Simulation summary

Compound & Symmetry & System & Functional & Mean atomic volume [Å3/atom] & expt. \\
\hline
triclinic C$_4$H$_{12}$Sb$_{10}$S$_8$ & #2 & P = 2 GPa & rVV10 & 19 & - \\
monoclinic ZrVO$_4$ & #13 & non-spin-polarized & DFT (PBEsol) & 10 & - \\
trigonal CaZrSeO$_6$ & #149 & - & r2SCAN meta-GGA & 13 & - \\
Au4Ga3P3 & P3m1 & - & PET-OMAD-S (machine-learned potential) & 18 & - \\
monoclinic ordered HgS$_{0.6}$Se$_{0.4}$ & #8 & uniaxially strained by +0.8% along [010] & Stillinger-Weber (force field) & 26 & - \\
monoclinic CrAu$_5$ & #12 & uniaxially strained by -1% along [001] & DFT (PBEsol) & 17 & - \\
Ba3Tl2P4 & C2/c & - & SevenNet-0 (machine-learned potential) & 32 & - \\
cubic LiScPdGe & #215 & -0.5% (111) biaxial strain & PET-MAD-S 1.6 (machine-learned potential) & 16 & - \\
hexagonal LaGa$_2$ & #191 & uniaxially strained by -1% along [1$\bar{1}$00] & HISS & 24 & unstrained LaGa2 (P6/mmm): volume 23.72 Å³/atom (293 K, diffraction) \\
tetragonal PdGaSn & #99 & P = 4 GPa & r2SCAN meta-GGA & 18 & - \\
tetragonal ordered Hf$_{0.2}$Zr$_{0.8}$Zn & #123 & uniaxially strained by -0.8% along [100] & HSE06 hybrid DFT & 18 & - \\
hexagonal GdPdGe & #189 & - & MACE-MPA-0 (machine-learned potential) & 20 & - \\